{"formula": "Y2CuZn4Ga3", "sg": "P-4m2", "case": "biaxially strained by -2% in the (100) plane", "xc": "PBEsol", "atomic volume [Å³/atom]": 16.8}
{"formula": "ordered In0.6Ga0.4As0.2Sb0.8", "sg": "R3m", "xc": "r2SCAN", "atomic volume [Å³/atom]": 31.3}
{"formula": "C13H10N4Se5", "sg": "C2", "xc": "r²SCAN+D3(BJ)", "remark": "doubtful: the cells may differ in a second way, such as a distortion that only some of them made, so their differences needn't come from the stated change", "atomic volume [Å³/atom]": 12.5}
{"formula": "TaW3S5Se3", "sg": "Cm", "case": "biaxially strained by -1% in the (100) plane", "xc": "rev-vdW-DF2", "atomic volume [Å³/atom]": 18.9}
{"formula": "NbWB2", "sg": "Amm2", "xc": "PET-OMAD-S (machine-learned potential)", "atomic volume [Å³/atom]": 10.7}
{"formula": "Ba3Ga2O6", "sg": "R-3c", "xc": "r2SCAN", "atomic volume [Å³/atom]": 18.0}
{"formula": "AuCu3", "sg": "P4/nmm", "xc": "PBEsol", "atomic volume [Å³/atom]": 12.8, "observed": "AuCu3 (Pm-3m): volume = 13.08 Å³/atom (diffraction)"}
{"formula": "NbNi2Si", "sg": "Fm-3m", "xc": "r2SCAN", "atomic volume [Å³/atom]": 12.6}
{"formula": "CoCuAl3", "sg": "I4mm", "xc": "PET-OMat-S (machine-learned potential)", "remark": "doubtful: it relaxed to a cell whose proportions differ from the given one's by over 8%", "atomic volume [Å³/atom]": 13.3}
{"formula": "Li2CuTaSe2S2", "sg": "Fmm2", "xc": "PET-MAD-S 1.6 (machine-learned potential)", "atomic volume [Å³/atom]": 22.0}
{"formula": "Hf4GaS8", "sg": "F-43m", "xc": "PBEsol", "atomic volume [Å³/atom]": 20.7}
{"formula": "VMo3S7Se", "sg": "Cm", "case": "-2% axial strain in the [001] direction", "xc": "r²SCAN+D3(BJ)", "atomic volume [Å³/atom]": 17.7}